With r2SCAN meta-GGA, we obtain for lithium perchlorate (P1̄, No. 2) a net spin moment of 0.00 μ_B/atom. With r2SCAN meta-GGA, we obtain for the nickel tantalum sulfide NiTa₂S₆ (C2/m, No. 12) a net spin moment of 0.00 μ_B/atom. Calculations on CsB₂AsO₆ (Ima2, No. 46) with r2SCAN+rVV10 yield a net spin moment of 0.00 μ_B/atom. Calculations on the strontium europium sulfide Sr₃EuS₄ (Pm3̄m, No. 221) with DFT (PBE) yield a net spin moment of 0.88 μ_B/atom. Calculations on the calcium cadmium oxide CaCdO₂ (Pmmn, No. 59) with HSE06 hybrid DFT yield a net spin moment of 0.00 μ_B/atom. With r2SCAN meta-GGA, we obtain for 3R-silver chromite a net spin moment of 0.00 μ_B/atom. With r2SCAN+rVV10, we obtain for NaFeBr4 (P212121) a net spin moment of 0.00 μ_B/atom. Calculations on SrReO₄Cl (Pmn2₁, No. 31) with r2SCAN meta-GGA yield a net spin moment of 0.00 μ_B/atom. Calculations on LaNCl (C2/m) with r2SCAN+rVV10 yield a net spin moment of 0.00 μ_B/atom. Calculations on BaV2O4 (P21/m) with r2SCAN meta-GGA yield a net spin moment of 0.00 μ_B/atom. Calculations on Ba₂Ca(BO₃)₂ (R3̄m, No. 166) with r2SCAN meta-GGA yield a net spin moment of 0.00 μ_B/atom. With r2SCAN+U, we obtain for the lithium chromium vanadium oxide Li₃CrV₂O₆ (C2/m, No. 12) a net spin moment of 0.00 μ_B/atom. With r2SCAN meta-GGA, we obtain for the Y-Fe-Co compound YFe₃Co₂ (Cmmm, No. 65) a net spin moment of 1.76 μ_B/atom. Calculations on the lead tin fluoride Pb₂SnF₆ (Cm, No. 8) with r2SCAN meta-GGA yield a net spin moment of 0.00 μ_B/atom. With r2SCAN meta-GGA, we obtain for BaYMn2O5 (P4/mmm) a net spin moment of 0.00 μ_B/atom. In the lab, BaYMn2O5 (P4/nmm) shows a saturation moment per atom of 0.1056 μB (powder, magnetization). Calculations on KB2H7 (Pmn21) with DFT (PBE) yield a net spin moment of 0.00 μ_B/atom. Calculations on Cs2NaMoF6 (Fm-3m) with DFT (PBEsol) yield a net spin moment of 0.00 μ_B/atom. Calculations on the lithium osmium oxide Li₂OsO₄ (P4̄2₁m, No. 113) with r2SCAN meta-GGA yield a net spin moment of 0.00 μ_B/atom. Calculations on kesterite Cu2ZnGeS4 (I-4) with HSE06 hybrid DFT yield a net spin moment of 0.00 μ_B/atom. Calculations on the Os-Cu-Al compound OsCuAl₃ (P3m1, No. 156) with r2SCAN meta-GGA yield a net spin moment of 0.00 μ_B/atom. With r2SCAN meta-GGA, we obtain for zirconium monohydride (R3̄, No. 148) a net spin moment of 0.00 μ_B/atom. With r2SCAN meta-GGA, we obtain for the rubidium thallium palladium chloride Rb₂TlPdCl₅ (Cmcm, No. 63) a net spin moment of 0.00 μ_B/atom. With r2SCAN meta-GGA, we obtain for Co2Mn2O5(OH)3 (Pm) a net spin moment of 0.00 μ_B/atom. With DFT (PBE), we obtain for BaCrTeSe (P2₁/m, No. 11) a net spin moment of 0.00 μ_B/atom. Calculations on the tantalum niobium sulfide Ta₃Nb₂S₂ (I4/mmm, No. 139) with r2SCAN meta-GGA yield a net spin moment of 0.00 μ_B/atom. With r2SCAN+rVV10, we obtain for the rubidium samarium scandium selenide Rb₂SmScSe₄ (R3̄m, No. 166) (remark: 4f moments left out) a net spin moment of 0.00 μ_B/atom. With r2SCAN+rVV10, we obtain for Th₂Po (P4/nmm, No. 129) a net spin moment of 0.00 μ_B/atom. With r2SCAN+rVV10, we obtain for the rubidium sodium gadolinium bromide Rb₃Na₃Gd₂Br₁₂ (P1, No. 1) (remark: the magnetic order is undecided) a net spin moment of 0.70 μ_B/atom. With r2SCAN meta-GGA, we obtain for CsNa3Th2F12 (P3) a net spin moment of 0.00 μ_B/atom. With r2SCAN meta-GGA, we obtain for NaEuAs (P-62m) a net spin moment of 2.33 μ_B/atom. With HSEsol, we obtain for Mg₂SiSe₄ (I4̄, No. 82) a net spin moment of 0.00 μ_B/atom. With r2SCAN meta-GGA, we obtain for the W-Zn compound WZn₃ (Pm3̄m, No. 221) a net spin moment of 0.00 μ_B/atom.